Ti2GaC MAX phase / HSEsol / density of states within about 0.2 eV of the Fermi level: 0.263 states/eV per atom
CrRh3 (space group I4/mmm), (100) surface, 7.5 Å film / TASK (remark: doubtful) / density of states within about 0.2 eV of the Fermi level: 1.165 states/eV per atom / spin polarisation near the Fermi level: 32.88 % / largest spin moment on one atom: 3.776 μB
intermetallic Rh2NiAl4 (space group R-3m, no. 166) / r2SCAN+rVV10 / volume: 14.1 Å³ per atom
TaVIr2Ge2 (space group Pm), neutral Ir-on-Ta antisite (site 2 of 4), 48-atom cell, from the pure elements / SevenNet-l3i5 (machine-learned potential) / formation energy: 2.13 eV
Si8C7Ge (space group F-43m, no. 216), neutral Ge_Si (3-fold site), 64-site supercell / SG4 / calculated gap between filled and empty levels: 0.000 eV
CaY2HfP4 (space group P2/m) / r²SCAN / volume: 21.7 Å³ per atom
NbFeB4 (niobium iron boride) (space group P6/mmm, no. 191), Ru_Fe, 1 out of 4 / LDA / density of states within about 0.4 eV of the Fermi level: 0.379 states/eV per atom
Ti4Co7Ge3Si3 (space group R3m, no. 160) / HSE06 / density of states within about 0.4 eV of the Fermi level: 0.617 states/eV per atom
Sc3Pd2Ge4 (scandium palladium germanide) (space group C2/m, no. 12) / optB86b-vdW / density of states within about 0.4 eV of the Fermi level: 0.421 states/eV per atom
La2Cr2C3 (lanthanum chromium carbide) (space group C2/m, no. 12), Mo_Cr, 1 out of 8 / HSE06 / density of states within about 0.4 eV of the Fermi level: 0.444 states/eV per atom
intermetallic La2RuPd (space group Fm-3m, no. 225) / r²SCAN / density of states within about 0.2 eV of the Fermi level: 0.568 states/eV per atom / mean Fermi velocity: 3.879 10⁵ m/s
Zr3Ti2TaN6 (zirconium titanium tantalum nitride) (space group C2/m, no. 12) / PET-OMAD-S (machine-learned potential) / volume: 10.7 Å³ per atom
Hf8C3N3S2 (space group P-3m1, no. 164), neutral Va_C (site 2 of 2), 48-site supercell / HISS / density of states within about 0.4 eV of the Fermi level: 0.221 states/eV per atom
InSbSe, Pb_Sb (site 2 of 2) in a sheet, 1 out of 12 / HSE06 (remark: doubtful) / electron affinity: 4.70 eV
intermetallic MgYNi2Ga2 (space group P-3m1, no. 164), (11-20) surface plane, 8.3 Å slab / MS-B86bl / work function: 4.04 eV
sphalerite-type CdSe / PBEsol / volume: 28.2 Å³ per atom; vs experimental value: CdSe (P63mc): volume 28.05 Å³/atom (diffraction)
Mo2Re2S5Te3 (space group Pm, no. 6) / HSE06+D3(BJ) / volume: 18.7 Å³ per atom
Hf3S5Se (space group Cm, no. 8) / rev-vdW-DF2 / calculated band gap: 0.78 eV; vs experimental value: Hf3S5Se (alloy, P-3m1): band gap 1.73 eV (300 K, optical absorption edge)
ordered Hg0.5Zn0.5S (space group P-4m2, no. 115) / r²SCAN / lattice constant a: 3.963 Å / lattice constant c: 5.746 Å
Ba2Pd4SnSb3 (barium palladium tin antimonide) (space group P-4m2, no. 115), neutral Va_Ba, 30-atom simulation cell, with respect to the elemental phases / SevenNet-0 (machine-learned potential) / formation energy: 3.21 eV
ordered Ta0.25Nb0.75Pd2 (space group Immm, no. 71) / PET-OMAD-S (machine-learned potential) / volume: 15.5 Å³ per atom
Sc2SbTe (space group P4/mmm, no. 123) / r2SCAN+SOC (remark: doubtful: it includes the strain energy of another functional's geometry) / formation energy: -1.24 eV per atom
Ta2CN (space group P-6m2, no. 187), (11-20) surface plane, 7.4 Å slab / HSE06 / work function: 4.50 eV
Mn2Cl2BrI (space group Cm, no. 8), neutral Mn_i, 24-site supercell / r2SCAN+rVV10 / largest shift of a host atom: 0.318 Å